DFT results

DFT (PBE) gives Sc₆Ni₇Tl₈Ga₈ [Fm3̄m, No. 225] a maximum local spin moment of 0.000 Bohr magnetons.

vdW-DF-C09 gives MnHg₂Sn₂ [Fmmm, No. 69] an electronic DOS in a window of about ±0.2 eV centered on the Fermi energy of 0.389 states/eV per atom, an electron spin polarization in an energy window around EF of 46.36 % and a maximum local spin moment of 1.076 Bohr magnetons.

Experiment gives CsPbBr3 (Pnma) a volume of 39.66 Å³/atom (293 K, diffraction). DFT (PBEsol) predicts that orthorhombic CsPbBr3 [Pnma] has an average volume per atom of 37 Å³ per atom.

DFT (r2SCAN) gives ordered Cd₀.₂₅Zn₀.₇₅S [P3m1, No. 156] (-1.2% uniaxial strain along [1-100]) a hole effective mass (harmonic mean over directions) of 0.550 m_e, an elastic strain energy of 0.749 meV per atom and a longitudinal stress in uniaxial tension (+) or compression (−) of -0.947 GPa.

PET-OMAD-S (machine-learned potential) predicts that ordered Hg₀.₇₅Zn₀.₂₅Se [P3m1, No. 156] has a Hill-averaged shear modulus GH of 15.52 GPa, a Young's modulus E in the Hill approximation of 42.35 GPa, an elastic constant C11 of 70.56 GPa, an elastic constant C12 of 43.54 GPa, an elastic constant C13 of 37.20 GPa and an elastic constant C33 of 92.93 GPa.

DFT (PBEsol) gives NiGeS₂ [P3̄m1, No. 164] (on the lattice of NiPtS2) an electronic DOS in a window of about ±0.2 eV centered on the Fermi energy of 0.596 states/eV per atom and a mean Fermi speed of 4.608 10⁵ m/s.

MACE-MPA-0 (machine-learned potential) gives Bi₂TiAlO₆ [P4/mmm, No. 123] (at 3 GPa) an average volume per atom of 12 Å³ per atom.

MACE-MPA-0 (machine-learned potential) gives Hg₃S₂Te [I4/mmm, No. 139] a lowest optical phonon frequency at Γ (imaginary shown as negative) of -52.38 cm^-1.

Experiment gives GeTe (R3m) at ambient pressure an optical gap of 0.5 eV. PBEsol0 gives rhombohedral germanium telluride (at 1.5 GPa) (remark: doubtful: the k-points may have missed a band edge, or a crossing of bands) a calculated bandgap energy of 1.2 eV.

DFT (PBE) gives WNiCuAl [P4mm, No. 99] an in-plane ρλ product of 8.874 10⁻¹⁶ Ω m² and a ρ0λ along c of 16.35 10⁻¹⁶ Ω m².

PBE+U gives FeAl₄O₇ [Cmcm, No. 63] a unit-cell parameter a of 12.78 Å, a cell parameter along the b axis of 7.377 Å and a c-axis lattice parameter of 6.016 Å.

DFT (r2SCAN) predicts that hcp germanium [P6₃/mmc, No. 194] has a lowest optical phonon frequency at Γ (imaginary shown as negative) of -38.27 cm^-1.